First-principles data

Crystal	Space group	Case	measured	Functional	Remark	ω_max(Γ) [1/cm]
zinc-blende HgS	-	-	HgS (F-43m): highest zone-centre phonon = 177 cm⁻¹ (film, optical spectra)	DFT (PBEsol)	without LO-TO splitting	171
AlPO4	I-4	-	-	DFT (PBEsol)	without LO-TO splitting	1087
antiperovskite Sc3InC	-	-	-	DFT (PBEsol)	without LO-TO splitting	451
CoNiSn2	P4/mmm	-	-	DFT-LDA	without LO-TO splitting	194
hexagonal MgB2	-	-	-	DFT (PBEsol)	without LO-TO splitting	694
InAlO3	R3m	-	-	MACE-MPA-0 (machine-learned potential)	without LO-TO splitting	620
α-Ti	P63/mmc	-0.8% biaxial strain in the (0001) plane	-	DFT (r2SCAN)	without LO-TO splitting	173
CdZnTe2	P-4m2	-	-	PET-OMAD-S (machine-learned potential)	without LO-TO splitting	184
hcp Hf	P63/mmc	1.5 GPa	-	DFT-LDA	without LO-TO splitting	116
AuAg2Pd	P-6m2	-	-	PET-OMat-S (machine-learned potential)	without LO-TO splitting	179
Ti2RuAl	P4/mmm	-	-	DFT (PBEsol)	without LO-TO splitting	320
Hf2TaC2N	P-3m1	-	-	DFT (PBEsol)	without LO-TO splitting	655
Li2PdGa	F-43m	-	-	DFT (PBEsol)	without LO-TO splitting	426
SrGaSnH	P3m1	-	-	DFT (PBEsol)	without LO-TO splitting	1191
InBPSb	R3m	-	-	r²SCAN+rVV10	without LO-TO splitting	685
B2 RuGa	-	-	-	DFT (PBEsol)	without LO-TO splitting	223
nickeline (NiAs)	P63/mmc	-	-	PET-OMAD-S (machine-learned potential)	without LO-TO splitting	295
antifluorite Li2S	Fm-3m	-2% uniaxial strain along [111]	unstrained Li2S (Fm-3m): highest zone-centre phonon = 373 cm⁻¹ (powder, Raman spectroscopy)	DFT (PBEsol)	without LO-TO splitting	399
CsCl-type ZrRu	-	-	-	WC	without LO-TO splitting	189
TaWAl4	P4/mmm	-	-	DFT (PBEsol)	without LO-TO splitting	343
AlB2-type HfB2	P6/mmm	10 GPa	-	PET-MAD-S 1.6 (machine-learned potential)	without LO-TO splitting	843
RbLuTe2	R-3m	-	-	PET-OMAD-S (machine-learned potential)	without LO-TO splitting	130
YAs	Fm-3m	using the ScAs cell parameters	-	DFT (r2SCAN)	without LO-TO splitting	250
hcp Sc	P63/mmc	-	highest zone-centre phonon = 230.5 cm⁻¹ (inelastic neutron scattering)	DFT (PBE)	without LO-TO splitting	230